RbGdHgS3 (Cmcm) | r²SCAN+rVV10 | atomic volume: 26.9 Å^3/atom
Ni5SiP (P4/mmm) | r2SCAN | atomic volume: 10.9 Å^3/atom
Sc3Tc (P63/mmc) | r2SCAN | atomic volume: 19.9 Å^3/atom
Sc5Ni2Ga5 (C2/m) | r2SCAN | atomic volume: 17.3 Å^3/atom
δ-YH2 (Fm-3m) | r²SCAN+rVV10 | atomic volume: 11.6 Å^3/atom [experiment: volume = 12.02 Å³/atom (diffraction)]
TaNb2C3 (Immm) | r2SCAN | atomic volume: 11.2 Å^3/atom
Ru2Be2Ga (I4/mmm) | r2SCAN | atomic volume: 11.4 Å^3/atom
PbSb4Te7 (P-3m1) | optB86b-vdW | atomic volume: 32.8 Å^3/atom
Ga15NbSe40 (P1) | r²SCAN+rVV10 | atomic volume: 25.7 Å^3/atom
Sr3Ga3NbSi2O14 (P321) | r2SCAN | atomic volume: 13.2 Å^3/atom
InTa3O9 (P21/m) | HSE06 | atomic volume: 12.3 Å^3/atom
Th3Sn2N2 (C2/m) | r²SCAN+rVV10 | atomic volume: 24.7 Å^3/atom
Pd16C (Im-3m) | r2SCAN | atomic volume: 14.5 Å^3/atom
Ba16TiSn7O32 (C2/m) | r²SCANh | atomic volume: 16.2 Å^3/atom
NaZr3Te6 (P-3m1) | r²SCAN+rVV10 | atomic volume: 29.6 Å^3/atom
Pb7PdZr8O24 (Cm) | B3LYP | atomic volume: 15.0 Å^3/atom